Calculated properties

CsGaSbBr7 (space group P2_1/m, No. 11) | G0W0 with spin-orbit coupling | calculated band gap Eg 4.44 eV
Sr2NbN3 (space group C2/c, No. 15) | DFT-HSE06 | calculated band gap Eg 3.31 eV
NaZnInCl4 (space group Pnma, No. 62) | DFT-HSE06 | calculated band gap Eg 4.58 eV
V2CP MAX phase | DFT-r2SCAN | calculated band gap Eg 0.00 eV
SrZnSb2 (space group P4/nmm) | DFT-r2SCAN | calculated band gap Eg 0.00 eV
AgTiO(BO3) (space group P6_3, No. 173) | DFT-r2SCAN | calculated band gap Eg 2.96 eV
Au2HgTl2Bi (space group R3m) | DFT-r2SCAN | calculated band gap Eg 0.00 eV
vacancy-ordered double perovskite Rb2PtBr6 | DFT-HSE06 | calculated band gap Eg 2.21 eV
BaPtH6 (space group R-3m, No. 166) | DFT-r2SCAN | calculated band gap Eg 3.36 eV
Li8GeO6 (space group P31m) | DFT-HSE06 | calculated band gap Eg 5.38 eV
Ag2GeS3 (space group Cmc2_1, No. 36) | DFT-HSE06 | calculated band gap Eg 1.70 eV [experimental value: optical gap = 2.04 eV (extrapolated as for an indirect gap, at an unstated temperature, by diffuse reflectance, on a polycrystalline sample)]
NaSbS2 (space group Pm, No. 6) | optB86b-vdW | calculated band gap Eg 0.30 eV [experimental value: NaSbS2 (monoclinic, C2/c): band gap = 1.73 eV (powder, 300 K, UV-Vis diffuse reflectance)]
MnSn3Te4 (space group Pm-3m, No. 221) | DFT-HSE06 | calculated band gap Eg 0.00 eV
Mn2Cu4GaAl (space group R-3m, No. 166) | DFT-r2SCAN | calculated band gap Eg 0.00 eV
Ag3SbI6 (space group R3, No. 146) | DFT-HSE06 | calculated band gap Eg 2.72 eV
langbeinite-type Cs2Mg2W3O12 | DFT-HSE06 | calculated band gap Eg 6.39 eV
LaAuBi2 (space group P4/nmm) | DFT-r2SCAN | calculated band gap Eg 0.00 eV
SmTeF (space group P4/nmm) | r2SCAN+rVV10 (remark: 4f levels left out) | calculated band gap Eg 0.80 eV
BiRhS (space group P213) | DFT-r2SCAN | calculated band gap Eg 0.59 eV
Na2TeO4 (space group Imma, No. 74) | DFT-HSE06 | calculated band gap Eg 3.35 eV
Li2HgGa (space group F-43m, No. 216) | DFT-r2SCAN | calculated band gap Eg 0.00 eV
KGa3 (space group I-4m2, No. 119) | G0W0 with spin-orbit coupling | calculated band gap Eg 0.60 eV
K2TiS3 (space group C2/c, No. 15) | DFT-HSE06 | calculated band gap Eg 2.12 eV
LuYO2Cl2 (space group P4mm, No. 99) | DFT-HSE06 | calculated band gap Eg 6.38 eV
CdZnGe2O6 (space group C2/c) | DD-r2SCANH with spin-orbit coupling | calculated band gap Eg 4.76 eV
SnS2 (space group P6_3/mmc, No. 194) | r2SCAN+rVV10 | calculated band gap Eg 1.70 eV [experimental value: SnS2 (P-3m1): band gap = 2.1 eV (n-type)]
LaBiSb2O8 (space group C2, No. 5) | DFT-HSE06 | calculated band gap Eg 4.49 eV
defect chalcopyrite ZnGa2Se4 (space group I-4) | DFT-HSE06 | calculated band gap Eg 2.52 eV [experimental value: band gap = 2.2 eV (defect chalcopyrite, 298 K, approximate)]
Ag3Sb2Br9 (space group P3) | DFT-r2SCAN | calculated band gap Eg 2.17 eV
BeB2Se4 (space group I-4, No. 82), start: r²SCAN | GW (G0W0@r2SCAN) | calculated band gap Eg 3.33 eV
PbNb2O6 (space group P-31m, No. 162) | DFT-HSE06 | calculated band gap Eg 3.40 eV
Ba2ZnSb2 (space group Ibam, No. 72) | DFT-HSE06 | calculated band gap Eg 0.80 eV